crystal & space group & case & method & remark & result & experiment \\
\hline
tetragonal Mn2YGeSi & I4mm, #107 & - & rMS-RPBEl & - & density of states within about 0.2 eV of the Fermi energy 0.522 states/eV per atom; DOS spin polarization near E_F -36.87 %; largest atomic spin magnetic moment 2.183 μB & - \\
tetragonal SnCu5Si & P4/mmm, #123 & uniaxial [110] strain of -3% & PBEsol+D3 & - & density of states within about 0.2 eV of the Fermi energy 0.286 states/eV per atom & - \\
NiAs-type TiS & - & under 3 GPa pressure & DFT (PBEsol) & doubtful: the average over energy may be far from the value at the Fermi level itself, and can even change the other way & density of states within about 0.2 eV of the Fermi energy 0.547 states/eV per atom & - \\
orthorhombic Pu & Fddd, #70 & - & DFT (PBEsol) & - & density of states within about 0.2 eV of the Fermi energy 1.984 states/eV per atom; ⟨v_F⟩ 2.512 10⁵ m/s & - \\
MgSc2Ni & P4/mmm & - & r2SCAN+SOC & - & density of states within about 0.2 eV of the Fermi energy 0.720 states/eV per atom & - \\
monoclinic WPdS2Se2 & C2/m, #12 & - & HSE06 hybrid DFT & - & density of states within about 0.2 eV of the Fermi energy 0.402 states/eV per atom & - \\
orthorhombic In2Te & Fmm2, #42 & - & HSE06 hybrid DFT & - & density of states within about 0.2 eV of the Fermi energy 0.241 states/eV per atom; ⟨v_F⟩ 7.756 10⁵ m/s & - \\
Ga5N3P2 & R3m & +3% biaxial strain in the (0001) plane, other dimensions held & DFT (PBEsol) & - & density of states within about 0.2 eV of the Fermi energy 0.050 states/eV per atom; strain energy per atom 21.21 meV/atom; direction-averaged in-plane stress σ_ip (positive for tension) 7.361 GPa & - \\
monoclinic In6AuNiCoPd & Pm, #6 & +3% equibiaxial strain in (001), other strain components zero & TM & - & density of states within about 0.2 eV of the Fermi energy 0.381 states/eV per atom & - \\
monoclinic NbTaCr2C4 & P2/m, #10 & - & r2SCAN+rVV10 & - & density of states within about 0.2 eV of the Fermi energy 0.371 states/eV per atom; DOS spin polarization near E_F 30.68 %; largest atomic spin magnetic moment 2.247 μB & - \\
monoclinic Cr2Y2CSi2 & C2/m, #12 & - & OFR2 & - & density of states within about 0.2 eV of the Fermi energy 0.401 states/eV per atom & - \\
hexagonal PdTi6Se2 & P-62m, #189 & - & DFT-LDA & - & density of states within about 0.2 eV of the Fermi energy 0.633 states/eV per atom & - \\
hexagonal In2AuIrCd4 & P-6m2, #187 & - & r2SCAN+SOC & - & density of states within about 0.2 eV of the Fermi energy 0.248 states/eV per atom & - \\
orthorhombic NiCo2Rh & Pmm2, #25 & biaxially strained by +0.75% in the (001) plane & r2SCAN meta-GGA & - & density of states within about 0.2 eV of the Fermi energy 0.655 states/eV per atom; ⟨v_F⟩ 3.757 10⁵ m/s; DOS spin polarization near E_F -50.57 %; largest atomic spin magnetic moment 2.011 μB & - \\
cubic Cu4CoTa & F-43m, #216 & - & r2SCAN meta-GGA & - & density of states within about 0.2 eV of the Fermi energy 0.359 states/eV per atom & - \\
monoclinic AlCoSc2Ge & C2/m, #12 & - & SG4 & - & density of states within about 0.2 eV of the Fermi energy 0.709 states/eV per atom & - \\
zincblende CoN & - & biaxially strained by +2% in the (110) plane & rSCAN & - & density of states within about 0.2 eV of the Fermi energy 0.724 states/eV per atom; ⟨v_F⟩ 4.867 10⁵ m/s & - \\
L12 GaFe3 & - & uniaxial strain ∥ [111]: -2.25%, transverse dimensions constant & MN15-L & - & density of states within about 0.2 eV of the Fermi energy 0.548 states/eV per atom; ⟨v_F⟩ 3.715 10⁵ m/s; DOS spin polarization near E_F -41.77 %; largest atomic spin magnetic moment 2.682 μB & unstrained GaFe3 (Fm-3m): ordered moment = 1.7 μB (for Fe) \\
Ta2Ru & C2/m & +2.4% uniaxial strain along [100], other dimensions held & optB88-vdW & - & density of states within about 0.2 eV of the Fermi energy 0.716 states/eV per atom & - \\
K2NaZnF6 & I4/m & - & DFT (PBEsol) & - & density of states within about 0.2 eV of the Fermi energy 0.862 states/eV per atom; stiffness matrix element C11 67.39 GPa; stiffness matrix element C12 35.03 GPa; stiffness matrix element C13 30.05 GPa; stiffness matrix element C33 76.66 GPa; stiffness matrix element C44 -0.92 GPa & - \\
cubic CuZn3O & Pm-3m, #221 & - & DFT (PBEsol) & - & density of states within about 0.2 eV of the Fermi energy 0.265 states/eV per atom; polycrystalline shear modulus in the Voigt-Reuss-Hill approximation 19.43 GPa; Hill-averaged Young's modulus 54.91 GPa; stiffness matrix element C11 129.0 GPa; stiffness matrix element C12 93.91 GPa; stiffness matrix element C44 20.80 GPa & - \\
tetragonal CuAg2AsTe4 & I-4, #82 & - & DFT (PBEsol) & - & density of states within about 0.2 eV of the Fermi energy 0.337 states/eV per atom & - \\
cubic AlNiPdHf & F-43m, #216 & - & HISS & - & density of states within about 0.2 eV of the Fermi energy 0.467 states/eV per atom; ⟨v_F⟩ 5.393 10⁵ m/s & - \\
CrB-type MnB & - & biaxially strained by +1.6% in the (010) plane & DFT-LDA & - & density of states within about 0.2 eV of the Fermi energy 0.456 states/eV per atom; ⟨v_F⟩ 2.977 10⁵ m/s; DOS spin polarization near E_F 3.97 % & - \\